DFT results

At the DFT-r2SCAN level, AlGaB₄N₆ (space group Pm) (-2% biaxial strain parallel to (001)) shows a cell length a of 4.687 Å, a lattice parameter b of 2.710 Å, a unit cell dimension c of 6.867 Å, a calculated density of 4.265 g/cm3, an average distance from each atom to its closest neighbor of 1.587 Å and a smallest first-neighbour distance of nitrogen of 1.502 Å.
According to DFT-PBEsol, TiSiO4 (space group Cmmm) (-2.25% biaxial strain in the (010) plane) has a cell length a of 6.098 Å, a lattice parameter b of 6.324 Å, a unit cell dimension c of 2.723 Å, a calculated density of 4.426 g/cm3, an average distance from each atom to its closest neighbor of 1.789 Å and a smallest first-neighbour distance of titanium of 1.877 Å.
At the DFT-PBE level, Ta₂VSi₆ (space group C222) shows a cell length a of 4.717 Å, a lattice parameter b of 8.275 Å, a unit cell dimension c of 6.531 Å, a calculated density of 7.574 g/cm3, an average distance from each atom to its closest neighbor of 2.537 Å and a smallest first-neighbour distance of silicon of 2.516 Å.
According to DFT-PBE, Ti5Sn3 (space group P63/mcm) (-1.2% biaxial strain in the (0001) plane) has a cell length a of 7.981 Å, a unit cell dimension c of 5.475 Å, a calculated density of 6.549 g/cm3, an average distance from each atom to its closest neighbor of 2.737 Å, a smallest first-neighbour distance of tin of 2.736 Å and a distance from Sn to its farthest first-shell neighbor of 3.233 Å. When unstrained Ti5Sn3 (D8_8, P63/mcm) is measured, a = 8.07, c = 5.46 Å.
At the DFT-PBE level, Ba₂TiSnO₆ (space group P4mm) (+0.5% biaxial strain parallel to (001)) shows a cell length a of 5.802 Å, a unit cell dimension c of 4.179 Å, a calculated density of 6.341 g/cm3, an average distance from each atom to its closest neighbor of 2.159 Å, a smallest first-neighbour distance of titanium of 1.814 Å and a distance from Ti to its farthest first-shell neighbor of 2.007 Å.
According to DFT-PBE, RuIr₂Co (space group C2/m) has a cell length a of 8.842 Å, a lattice parameter b of 2.689 Å, a unit cell dimension c of 4.617 Å, a calculated density of 16.74 g/cm3, an average distance from each atom to its closest neighbor of 2.652 Å and a β angle of the conventional unit cell of 100.3 degrees.
At the rev-vdW-DF2 level, Ta₂W₂Se₅Te₃ (space group P3m1) (+1.5% biaxial strain parallel to (0001)) shows a cell length a of 3.513 Å, a unit cell dimension c of 26.52 Å, a calculated density of 8.831 g/cm3, an average distance from each atom to its closest neighbor of 2.638 Å, a smallest first-neighbour distance of selenium of 2.579 Å and a distance from Se to its farthest first-shell neighbor of 2.621 Å.
According to DFT-PBE, calcite-type VBO₃ (+1% biaxial strain parallel to (0001)) has a cell length a of 4.684 Å, a unit cell dimension c of 14.52 Å, a calculated density of 3.964 g/cm3, an average distance from each atom to its closest neighbor of 1.523 Å, a smallest first-neighbour distance of boron of 1.391 Å and a distance from B to its farthest first-shell neighbor of 1.391 Å. Experiment gives unstrained VBO3 (R-3c) a = 4.573, c = 14.32 Å (diffraction).
According to DFT-PBE, HfZrS₃O (space group Amm2) has a cell length a of 3.557 Å, a lattice parameter b of 8.698 Å, a unit cell dimension c of 7.664 Å, a calculated density of 5.349 g/cm3 and an average distance from each atom to its closest neighbor of 2.327 Å.
At the DFT-PBEsol level, SiGe (space group I-4m2) shows a cell length a of 3.923 Å, a unit cell dimension c of 16.61 Å, a calculated density of 3.925 g/cm3, an average distance from each atom to its closest neighbor of 2.391 Å, a smallest first-neighbour distance of silicon of 2.371 Å and a distance from Si to its farthest first-shell neighbor of 2.399 Å.
At the DFT-PBEsol level, LiNbO3-type TiFeO₃ (at 5 gigapascals) shows a cell length a of 5.002 Å, a unit cell dimension c of 13.66 Å, a calculated density of 5.106 g/cm3, an average distance from each atom to its closest neighbor of 1.912 Å and an average distance from the Fe site to its 6 nearest neighbors of 2.051 Å. Experimentally, TiFeO3 (R3c) at ambient pressure has a = 5.123, c = 13.76 Å (powder diffraction). Experimentally, TiFeO3 (wangdaodeite (LiNbO3 type), R3c) at ambient pressure has a density of 4.9 g/cm³.
At the DFT-PBEsol level, CrTiNbN₃ (space group P-3m1) shows a cell length a of 3.009 Å, a unit cell dimension c of 14.41 Å, a calculated density of 6.903 g/cm3 and an average distance from each atom to its closest neighbor of 2.096 Å.